Simulation summary

With PET-OMAD-S (machine-learned potential), we obtain for Hg<sub>2</sub>AsI (R3m, no. 160) a formation enthalpy of -0.11 eV atom⁻¹.
With DFT (LDA), we obtain for germanium-site phosphorus in Si<sub>4</sub>C<sub>3</sub>Ge (Amm2, no. 38) (substitution level 1/4) a density of states N(E) averaged over approximately E<sub>F</sub> ± 0.4 eV of 0.094 states/eV per atom.
Calculations on Sc<sub>2</sub>InAl<sub>2</sub>N<sub>5</sub> (R-3m, no. 166) with DFT-PBEsol yield a K<sub>0</sub> of 220 GPa.
With DFT-PBEsol, we obtain for a neutral Li interstitial in SnGeO4 (Cmmm) (24-atom cell) a calculated largest spacing between adjacent energy levels near the Fermi level of 1.188 eV and a calculated energy of the lowest unoccupied state relative to the highest occupied state of 0.000 eV.
With DFT-r2SCAN, we obtain for the (010) surface of ZrTiSi4 (Pmmn) (7.2 Å film) (remark: doubtful: it includes the strain energy of another functional's geometry) a specific surface energy of 1.59 J m⁻².
Calculations on zirconium-site hafnium (site 1 of 2) in Zr<sub>4</sub>WC<sub>5</sub> (R-3m, no. 166) (substitution level 1/16) with DFT-r2SCAN yield a density of states N(E) averaged over approximately E<sub>F</sub> ± 0.4 eV of 0.212 states/eV per atom.
With DFT-PBEsol, we obtain for the (010) facet of PtNiSi<sub>2</sub> (Pmc2<sub>1</sub>, no. 26) (17.3 Å thick layer) a specific surface energy of 2.32 J m⁻².
With DFT-PBE, we obtain for the (11-20) facet of HfSiC<sub>2</sub> (R3m, no. 160) (6.6 Å thick layer) an IP of 3.77 eV.
Calculations on manganese-site copper in MgMn (Pm-3m, no. 221) (substitution level 1/16) with DFT-r2SCAN yield a lattice parameter a of 3.275 Å, an average of the 8 shortest interatomic distances from the doping site of 2.751 Å and a volume change per atom of -0.700 %.
With HSE06@PBE, we obtain for a sheet of Mo3Se5S (remark: doubtful) an IP of 5.61 eV.
With DFT-PBEsol, we obtain for the (110) facet of chalcopyrite CuInSe<sub>2</sub> (4.1 Å thick layer) an E<sub>vac</sub> − E<sub>CBM</sub> of 4.03 eV. When CuInSe2 (chalcopyrite, I-42d) is measured, the electron affinity is 4.58 eV (300 K).
With DFT-PBE, we obtain for the (001) facet of rock-salt AgCl (16.3 Å thick layer) an IP of 5.49 eV. Experimentally, AgCl (Fm-3m) has an ionisation energy of 6 eV (photoemission threshold).
Calculations on Sn<sub>2</sub>SeS<sub>3</sub> (R-3m, no. 166) with DFT-PBE yield a Voigt–Reuss–Hill shear modulus of 23.23 GPa, an aggregate Young's modulus Y (VRH) of 57.35 GPa, an E<sub>mix</sub> (ref. SnS<sub>2</sub> and SnSe<sub>2</sub>, both Fd-3m) of 2.074 meV per atom, a ν<sub>VRH</sub> of 0.235, a longitudinal sound speed in the polycrystalline material of 3.858 km s⁻¹ and a transverse elastic wave velocity in the polycrystal of 2.272 km s⁻¹.
With DFT-PBEsol, we obtain for cadmium-site gallium in Cu<sub>2</sub>CdSnTe<sub>2</sub>S<sub>2</sub> (Fmm2, no. 42) (12.5% Ga doping) a lattice parameter a of 8.243 Å, a lattice constant b of 8.313 Å, a lattice parameter c of 11.54 Å, an average of the 4 shortest interatomic distances from the doping site of 2.504 Å and a volume change per atom of -0.280 %.
Calculations on BaSrF2I2 (P21/m) with DFT-PBEsol yield a formation enthalpy of -2.91 eV atom⁻¹.
With DFT (LDA), we obtain for GeSi<sub>5</sub>N<sub>8</sub> (I-4, no. 82) a lattice parameter a of 6.455 Å and a lattice parameter c of 6.501 Å.
With SevenNet-0+D3(BJ) (machine-learned potential), we obtain for mercury-site gold in MgHgIn<sub>4</sub>S<sub>8</sub> (F-43m, no. 216) (substitution level 1/4) a ΔE<sub>sub</sub> of 0.41 eV.
With DFT-PBEsol, we obtain for a neutral missing titanium atom in TiNbCN (P4/mmm, no. 123) (32-site supercell) a mean radial displacement of the defect's first coordination shell (positive outward) of 0.050 Å and a maximum host-atom displacement Δr<sub>max</sub> of 0.064 Å.
Calculations on the (010) facet of Pb<sub>2</sub>ZrTiO<sub>6</sub> (Amm2, no. 38) (12.0 Å thick layer) with DFT (LDA) yield an IP of 5.79 eV.
With DFT-PBE, we obtain for ZrTa2C3 (Pmmn) an average volume per atom of 11.7 A^3/atom.
Calculations on CrF<sub>2</sub> (P2<sub>1</sub>/c, no. 14) with DFT-PBEsol yield an average volume per atom of 12.9 A^3/atom. As measured, CrF2 (P21/c) has a volume of 12.96 Å³/atom (diffraction).
Calculations on TaNbN<sub>2</sub> (P-6, no. 174) with DFT-PBE yield a lattice parameter a of 5.236 Å and a lattice parameter c of 5.841 Å.
With PET-OMAD-S (machine-learned potential), we obtain for diamond cubic Si a longitudinal sound speed in the polycrystalline material of 8.176 km s⁻¹, a transverse elastic wave velocity in the polycrystal of 4.671 km s⁻¹ and a θ<sub>D</sub> from elastic constants of 568.8 K. Experiment gives it a longitudinal speed of sound of 8.43 km/s (approximate, anisotropic), a transverse speed of sound of 5845 m/s (diamond, 298 K) and a Debye temperature of 647 K (diamond, 0 K).
With DFT-PBE, we obtain for B<sub>2</sub>NP (R3m, no. 160) (remark: doubtful: it includes the strain energy of another functional's geometry) a formation enthalpy of -0.38 eV atom⁻¹.